| formula | space group | system | theory | V/N [A^3/atom] | experiment |
|---|---|---|---|---|---|
| YCoSi2 | R-3m | - | r²SCAN | 16.1 | - |
| TiTl2 | P-3m1 | - | optB86b-vdW | 23.1 | - |
| TaW2N5 | Cmcm | - | r²SCAN | 12.3 | - |
| Sr3CrF8 | Pmmm | - | r2SCAN+U | 15.0 | - |
| Mg2ZnO3 | P-3m1 | - | r²SCAN | 9.4 | - |
| NiGa2ZrN4 | Cm | - | r²SCAN | 11.6 | - |
| Mn5Rh4Pt | R-3m | - | r²SCAN | 14.2 | - |
| SiSe | R-3m | - | r2SCAN+rVV10 | 21.0 | - |
| LaLu2N3 | P63/mmc | - | r²SCAN | 14.7 | - |
| KVMoO6 | Cm | - | r2SCAN+rVV10 | 13.6 | - |
| AgScIr2O6 | C2/m | - | r²SCAN | 11.8 | - |
| Fe4Os | I4/mmm | - | r²SCAN | 12.2 | - |
| VSi2 | Cmcm | - | r²SCAN | 12.9 | VSi2 (P6422): volume = 12.82 Å³/atom (diffraction) |
| CoZr3S6 | Pc | - | r²SCAN | 20.6 | - |
| ScAl3B4O12 | C2 | - | r²SCAN | 7.8 | - |
| La2TiWS6 | P21 | - | r2SCAN+rVV10 | 20.5 | - |
| Cr4Si3 | R-3 | - | r²SCAN | 12.3 | - |
| AlVO4 | Cmcm | spin-unpolarized | r²SCAN | 10.8 | - |
| Co6Al19 | C2/m | - | r²SCAN | 14.2 | - |
| MgGeP2 | Pna21 | - | HSE | 22.1 | - |
| Mn4Pt2Zn2C | P4/mmm | - | r²SCAN | 13.8 | - |
| ScAsS | Pnma | - | r²SCAN | 19.7 | - |
| Fe2IrPd | R-3m | - | r²SCAN | 13.5 | - |
| SnVF4 | P21/c | - | r2SCAN+U+rVV10 | 14.4 | - |